Calculated properties

In2AlGaS4 in I-42m | GGA-PBEsol | E_f: -0.73 eV atom⁻¹
Al4C2SSe in I-4 | r2SCAN meta-GGA | E_f: -0.67 eV atom⁻¹
ordered CuGaS1.5Se0.5 in No. 160 | vdW-DF3-opt2 (remark: doubtful: it includes the strain energy of another functional's geometry) | E_f: -0.33 eV atom⁻¹
AuScLaSi2 in No. 119 | r2SCAN-L (remark: doubtful: it includes the strain energy of another functional's geometry) | E_f: -0.74 eV atom⁻¹
RbICl2 (rubidium dichloroiodide) in No. 166 | r2SCAN meta-GGA | E_f: -1.31 eV atom⁻¹ [experiment: RbICl2 (Pnma): formation enthalpy = -491.3 kJ/mol (powder, reaction calorimetry with aqueous silver nitrate)]
GaCdCuS3 in No. 8 | PET-OMAD-S (machine-learned potential) | E_f: -0.60 eV atom⁻¹
ordered SnZn2Se0.5Te2.5 in No. 156 | r2SCAN meta-GGA | E_f: -0.26 eV atom⁻¹
TaCoGe in P63mc | HSE06 hybrid DFT | E_f: -0.28 eV atom⁻¹
WTiC in No. 157 | PET-OMAD-S (machine-learned potential) | E_f: -0.54 eV atom⁻¹
NiRhMo2 in No. 47 | DFT-LDA | E_f: -0.12 eV atom⁻¹
GeSi9 in R3m | OFR2 (remark: doubtful: it includes the strain energy of another functional's geometry) | E_f: 0.01 eV atom⁻¹
TiV2C2 in R-3m | GGA-PBEsol | E_f: -0.70 eV atom⁻¹
NiSc in No. 221 | r2SCAN-L | E_f: -0.49 eV atom⁻¹ [experiment: formation enthalpy = -89.4 kJ/mol (powder, direct synthesis calorimetry)]
Rb2Ca2H4ClF in I4/mmm | r2SCAN meta-GGA | E_f: -1.36 eV atom⁻¹
PbGe2Si7 in No. 160 | MS-B86bl (remark: doubtful: it includes the strain energy of another functional's geometry) | E_f: 0.16 eV atom⁻¹
Ni2SrSi in No. 59 | HSE06 hybrid DFT | E_f: -0.51 eV atom⁻¹
Ti3C2 in R-3m | MACE-MPA-0 (machine-learned potential) | E_f: -0.78 eV atom⁻¹
ordered Al0.25Ga0.75S in No. 5 | HSE06 hybrid DFT | E_f: -0.72 eV atom⁻¹
SnGa4Sb2Te in No. 121 | r2SCAN meta-GGA | E_f: -0.21 eV atom⁻¹
HfTi5N6 in No. 164 | DFT-LDA (remark: doubtful: it includes the strain energy of another functional's geometry) | E_f: -2.16 eV atom⁻¹
BaZnGa2Mg in I-4m2 | GGA-PBEsol | E_f: -0.34 eV atom⁻¹
Ga5P4Sb in Cm | PBEsol+D3(BJ) (remark: doubtful: it includes the strain energy of another functional's geometry) | E_f: -0.27 eV atom⁻¹
In4N2PSb in No. 8 | DFT-LDA (remark: doubtful: it includes the strain energy of another functional's geometry) | E_f: 0.10 eV atom⁻¹
ordered In2S2Te0.5Se0.5 in No. 12 | r2SCAN+rVV10 (remark: doubtful: it includes the strain energy of another functional's geometry) | E_f: -0.60 eV atom⁻¹
CuAu-ordered copper indium sulfide in No. 115 | GGA-PBEsol | E_f: -0.51 eV atom⁻¹ [experiment: CuInS2 (I-42d): formation enthalpy = -0.574 eV per atom (give or take 0.034, from 902 to 1,110 K, by Knudsen-cell mass spectrometry)]
AgCsSeF6 in No. 149 | GGA-PBEsol | E_f: -1.82 eV atom⁻¹
ordered Cd0.5Zn0.5S0.25Se0.75 in No. 38 | r2SCAN meta-GGA | E_f: -0.81 eV atom⁻¹
Sr3SSe2 in No. 164 | vdW-DF3-opt2 | E_f: -2.22 eV atom⁻¹
BiSc4Sb3Se4 in No. 107 | SCAN (remark: doubtful: it includes the strain energy of another functional's geometry) | E_f: -1.19 eV atom⁻¹
CdSiF6 in R-3 | r2SCAN+D3(BJ)-ATM | E_f: -3.10 eV atom⁻¹
Cu8RhNi in No. 10 | HSE06 hybrid DFT | E_f: 0.02 eV atom⁻¹
Pd2PtTi in No. 123 | r2SCAN meta-GGA | E_f: -0.77 eV atom⁻¹